Q: What does HSE06 give for Rb2NaBi in P63/mmc, hexagonal (on the lattice of K2NaBi)?
A: The compression modulus is 18 GPa.

Task: estimate the LDA result for CdMgSeTe in R3m, rhombohedral.
Answer: min. optical phonon freq. at Γ (imag. as negative) 39.55 1/cm

Q: What does HSE06 give for magnesia in Pm-3m, cubic?
A: The volume per atom is 9.0 Å³ per atom.
As measured, MgO (Fm-3m) has a volume of 9.34 Å³/atom (300 K, diffraction).

Q: What does r²SCAN give for HgAlInS2Te2 in C2?
A: The ρ is 5.274 g/cm³, the average nearest-neighbour interatomic distance is 2.457 Å, the unit-cell edge length a is 8.416 Å, the b-axis length is 11.05 Å, the unit-cell edge length c is 6.093 Å and the cell angle beta (conventional cell) is 132.7 °.

Q: What does r²SCAN give for MgAg2SnTe3Se in Ama2, orthorhombic (remark: doubtful: the gap is so narrow that the bands may be inverted)?
A: The average electron effective mass is 0.07 m_0.

Task: estimate the r2SCAN+rVV10 result for strontium plumbate in Pm-3m, cubic.
Answer: DOS within ~0.2 eV of EF 0.105 states/eV per atom

Task: estimate the PBEsol result for Nb2Os in P-3m1.
Answer: calculated band-gap energy 0.00 eV

Q: What does SevenNet-0 (machine-learned potential) give for HgPbSTe in R3m, rhombohedral?
A: The volume per atom is 35.3 Å³ per atom.

Task: estimate the HSE06 result for CdZnSeTe in R3m, rhombohedral.
Answer: calculated Eg^dir 0.839 eV

Q: What does r2SCANh give for Sn2MgO3 in Pmn21?
A: The calculated Eg^dir is 2.241 eV and the median optical transition energy E_med is 5.009 eV.

Q: What does PET-OMat-S (machine-learned potential) give for Ru4CoAu4 in I4/mmm, tetragonal (-2.4% biaxial strain in the (100) plane)?
A: The volume per atom is 15.2 Å³ per atom.

Task: estimate the mBJ result for cesium tetrafluoromanganate(II) in Fmmm, orthorhombic.
Answer: magnetic moment per atom 0.00 Bohr magnetons per atom